With PET-OMAD-S (machine-learned potential), we obtain for ScNbVMo (Pm) (+0.75% uniaxial strain along [100]) an energy relative to the unstrained cell of 0.250 meV/atom and a uniaxial stress, positive in tension of 0.656 GPa. With LDA, we obtain for PtAu (P-6m2) a volume of 16 Å³ per atom. Calculations on Ga₅AlSb₆ (gallium aluminum antimonide) (P3m1, no. 156) with LAK yield a volume of 31 Å³ per atom. With PBEsol, we obtain for SnS (P-6m2) a volume of 23 Å³ per atom. Experimentally, SnS (Pnma) has a volume of 24.31 Å³/atom (diffraction). Calculations on HfSiC₂ (P3m1, no. 156) with PBE (remark: without LO-TO splitting) yield a top optical phonon of 856 cm⁻¹. Calculations on Nb₂C (niobium carbide) (P-3m1, no. 164) (+2.4% (0001) biaxial strain) with PBEsol (remark: without LO-TO splitting) yield a top optical phonon of 602 cm⁻¹. With PET-MAD-S 1.6 (machine-learned potential), we obtain for TaTi₃Si₄ (tantalum titanium silicide) (Pmmm, no. 47) an energy of formation of -0.5 eV per atom. Calculations on GaAl₅Sb₆ (gallium aluminum antimonide) (Pmm2, no. 25) with MACE-MPA-0 (machine-learned potential) yield a volume of 30 Å³ per atom. Calculations on CrTiZrN₃ (chromium titanium zirconium nitride) (Imm2, no. 44) (-1% (001) biaxial strain) with PBE yield a density of states within about 0.2 eV of the Fermi level of 0.353 states/eV per atom, a spin polarisation near the Fermi level of -13.18 %, a largest spin moment on one atom of 2.079 μB, an energy relative to the unstrained cell of 3.143 meV/atom and a mean in-plane stress, positive in tension of -4.879 GPa. Calculations on Cs₃Bi intermetallic (Fm-3m, no. 225) with mBJ yield a mean electron mass of 0.20 electron masses. With r2SCAN, we obtain for CuAu-ordered Ga2SbAs (P-4m2) a volume of 26 Å³ per atom. With PBE, we obtain for Hf₂Mo₂C₃ (hafnium molybdenum carbide) (R3m, no. 160) a calculated band gap of 0.0 eV. Calculations on SrCeCuO₄ (strontium cerium copper oxide) (I4mm, no. 107) with SevenNet-l3i5 (machine-learned potential) yield a volume of 13 Å³ per atom. Calculations on YLaSiGeO₇ (P1, no. 1) (+3.6% equibiaxial strain in (010), other strain components zero) with PBEsol yield a mean distance to the nearest neighbour of 1.822 Å, a shortest distance from La to its first shell of neighbours of 2.405 Å and a longest distance from La to its first shell of neighbours of 2.615 Å. Calculations on α-BiFeO₃ with LDA (remark: doubtful: it includes the strain energy of another functional's geometry) yield an energy of formation of -1.5 eV per atom. Calculations on NaAs (sodium arsenide) (P2₁2₁2₁, no. 19) (at a pressure of 1 GPa) with TPSS yield a mean electron mass of 0.31 electron masses. With PBE, we obtain for CoNiGeSi (Pmn21) (-3.6% biaxial strain in the (001) plane) a strain normal to the (001) plane of 3.834 %. With PBEsol, we obtain for W3AlC2 (P63/mmc) a density of states within about 0.4 eV of the Fermi level of 0.660 states/eV per atom. Calculations on L12 NiAu₃ (uniaxially strained by +3% along [110]) with PBEsol yield an energy relative to the unstrained cell of 2.785 meV/atom and a uniaxial stress, positive in tension of 1.709 GPa. With vdW-DF-cx, we obtain for FeNbAs₂Cl₂ (P-6m2, no. 187) (+2% equibiaxial strain in (0001), other strain components zero) a net moment of 0.1 μB per atom. With PBE+D3(BJ), we obtain for AgCuCl2 (P-4m2) (remark: doubtful) a lattice constant c of 3.938 Å. Calculations on Sr₂Hf₂O₅Te (I422, no. 97) (at a pressure of 2 GPa) with r2SCAN yield a lattice constant a of 5.814 Å, a lattice constant c of 9.697 Å, a density of 7.495 g/cm³, a mean distance to the nearest neighbour of 2.327 Å, a shortest distance from Te to its first shell of neighbours of 2.719 Å and a longest distance from Te to its first shell of neighbours of 3.195 Å. Calculations on AlN (aluminum nitride) (Fm-3m, no. 225) (-3% (001) biaxial strain) with PBEsol+D3(BJ) yield a volume of 8 Å³ per atom. Experiment gives unstrained AlN (P63mc) a volume of 10.43 Å³/atom (diffraction). With PBE, we obtain for Pt3Pb2TeS (R3m) (+0.75% biaxial strain in the (0001) plane) a lattice constant a of 6.357 Å, a lattice constant c of 14.41 Å, a density of 11.45 g/cm³, a mean distance to the nearest neighbour of 2.558 Å, a shortest distance from Te to its first shell of neighbours of 2.597 Å and a longest distance from Te to its first shell of neighbours of 2.597 Å. With PET-OMat-S (machine-learned potential), we obtain for InGa₂N₃ (indium gallium nitride) (I-4m2, no. 119) (uniaxially strained by +1% along [001]) a lowest optical phonon at the zone centre (negative if imaginary) of 122.2 cm⁻¹. With PBEsol, we obtain for beta-Ge3N4 (P63/m) (+3.6% uniaxial strain along [1-100], other dimensions held) a mean distance to the nearest neighbour of 1.854 Å, a shortest distance from Ge to its first shell of neighbours of 1.850 Å and a longest distance from Ge to its first shell of neighbours of 1.882 Å. Calculations on tetragonal MoSi₂ (+1% (110) biaxial strain) with PBE yield a lattice constant a of 3.226 Å, a lattice constant c of 7.949 Å, a density of 6.107 g/cm³, a mean distance to the nearest neighbour of 2.617 Å, a shortest distance from Si to its first shell of neighbours of 2.617 Å and a longest distance from Si to its first shell of neighbours of 2.668 Å. In the lab, unstrained MoSi2 (C11b, I4/mmm) shows a = 3.19, c = 7.83 Å. In the lab, unstrained MoSi2 (I4/mmm) shows a density of 6.1 g/cm³. With GW (G0W0@PBE), we obtain for zinc blende GaAs (at a pressure of 3 GPa) a calculated smallest direct gap of 1.562 eV. Measurements on GaAs (zincblende, F-43m) at ambient pressure find a band gap of 1.4 eV. With SevenNet-0 (machine-learned potential), we obtain for TiO₂ (titanium oxide) (P4₂/nmc, no. 137) an energy of formation of -3.0 eV per atom. Experimentally, TiO2 (phase not stated) has a formation enthalpy of -944.7 kJ/mol (from enthalpy of combustion of the metal). With PET-OMat-S (machine-learned potential), we obtain for K₂NiO₂ (potassium nickel oxide) (I4/mmm, no. 139) a lowest optical phonon at the zone centre (negative if imaginary) of 89.27 cm⁻¹. Calculations on Sn2GeSi3N8 (Pm) (-2.4% uniaxial strain along [001]) with PBE yield an energy relative to the unstrained cell of 4.071 meV/atom and a uniaxial stress, positive in tension of -3.829 GPa. With LDA, we obtain for hcp Rh a volume of 13 Å³ per atom. Experiment gives Rh (Fm-3m) a volume of 13.75 Å³/atom (diffraction).